Calculated properties

## In2TeSe [No. 160], under 4 GPa
LDA results
volume: 27.4 Å^3/atom

## KLaTi2O6 (potassium lanthanum titanium oxide) [No. 123], (001) in-plane biaxial strain of -0.8%
PBE results
volume: 12.1 Å^3/atom

## zinc-blende NbN [No. 216]
PET-MAD-S 1.6 (machine-learned potential) results
volume: 13.4 Å^3/atom
observed: NbN (Fm-3m): volume 10.47 Å³/atom (diffraction)

## NiAs-type PtBi [P63/mmc]
r2SCAN results
volume: 23.0 Å^3/atom
observed: volume 22.13 Å³/atom (diffraction)

## GeSi3 [No. 115]
SevenNet-l3i5 (machine-learned potential) results
volume: 21.2 Å^3/atom

## Cd3Se2Te [P3m1]
LDA results
volume: 29.5 Å^3/atom

## loellingite FeAs2
PBE results
volume: 15.5 Å^3/atom
observed: volume 15.23 Å³/atom (diffraction)

## Ge4SSe3 [P21]
rev-vdW-DF2 results
volume: 22.8 Å^3/atom

## BaPbTi2O6 (barium lead titanium oxide) [No. 25]
PBE+U results
volume: 13.1 Å^3/atom

## Mg2Zn3CdO6 (magnesium zinc cadmium oxide) [No. 8], uniaxial [010] strain of +3%
SevenNet-0+D3(BJ) (machine-learned potential) results
volume: 12.8 Å^3/atom

## AlGa3O6 (aluminum gallium oxide) [No. 8], (010) in-plane biaxial strain of -1%
PBEsol results
volume: 10.1 Å^3/atom

## LiMn3Fe2O8 (lithium manganese iron oxide) [No. 160], under 3 GPa
PBEsol results
volume: 9.3 Å^3/atom

## Ag2B [P42/mnm]
PBE results
volume: 15.8 Å^3/atom

## HfZrO4 (hafnium zirconium oxide) [No. 18]
SevenNet-0 (machine-learned potential) results
volume: 12.7 Å^3/atom

## Mn [No. 213]
PET-MAD-S 1.6 (machine-learned potential) results
volume: 10.6 Å^3/atom
observed: Mn (I-43m): volume 12.21 Å³/atom (298 K, diffraction)

## Al4C2Ge [No. 160], under 9 GPa
PBE results
volume: 13.4 Å^3/atom

## Cd4SSe2Te [No. 156], (0001) in-plane biaxial strain of +1.5%
r2SCAN results
volume: 30.0 Å^3/atom

## anti-K2NiF4-type Ca4Sb2O, (001) in-plane biaxial strain of +0.8%
PBEsol results
volume: 25.2 Å^3/atom
observed: unstrained Ca4Sb2O (I4/mmm): volume 25.53 Å³/atom (diffraction)

## V2WMo2C5 (vanadium tungsten molybdenum carbide) [No. 166]
PBEsol results
volume: 9.6 Å^3/atom

## Lu2ScAlO6 (lutetium scandium aluminum oxide) [No. 87], under 6 GPa
r2SCAN results
volume: 10.6 Å^3/atom

## SnWS4 [Imma], +1.5% biaxial strain in the (001) plane
PBE results
volume: 24.3 Å^3/atom

## Mo6TlTe8 (molybdenum thallium telluride) [No. 148]
r2SCAN results
volume: 26.3 Å^3/atom

## HfMo2WN2 (hafnium molybdenum tungsten nitride) [No. 99]
PET-OMat-S (machine-learned potential) results
volume: 12.6 Å^3/atom

## intermetallic AgCuIn2 [No. 25], under 4 GPa
r2SCAN results
volume: 18.3 Å^3/atom